DFT results

[r2SCAN] Ga1 In1 N2 [R-3m]: mean atomic volume = 11.0 Å³ per atom
[PBEsol] Cu1 Si3 [P-6m2]: mean atomic volume = 13.2 Å³ per atom
[PBEsol] Al3GaO6 [R3], at 12 GPa: mean atomic volume = 8.4 Å³ per atom
[rigid-ion Morse (force field)] CuScO2 [P-6m2], at 7.5 GPa: mean atomic volume = 10.7 Å³ per atom [experiment: CuScO2 (P63/mmc) at ambient pressure: volume = 12.74 Å³/atom (290 K, diffraction)]
[PBEsol] C2 Si1 Sn1 [R3m]: mean atomic volume = 13.1 Å³ per atom
[LDA] Ge2 P4 Si1 [P2₁/m]: mean atomic volume = 22.4 Å³ per atom
[PBE] F1 Ga1 Hf1 N2 [P-6m2]: mean atomic volume = 12.4 Å³ per atom
[PET-OMat-S (machine-learned potential)] Au1 Co1 Cu2 P2 [Pmn2₁]: mean atomic volume = 14.3 Å³ per atom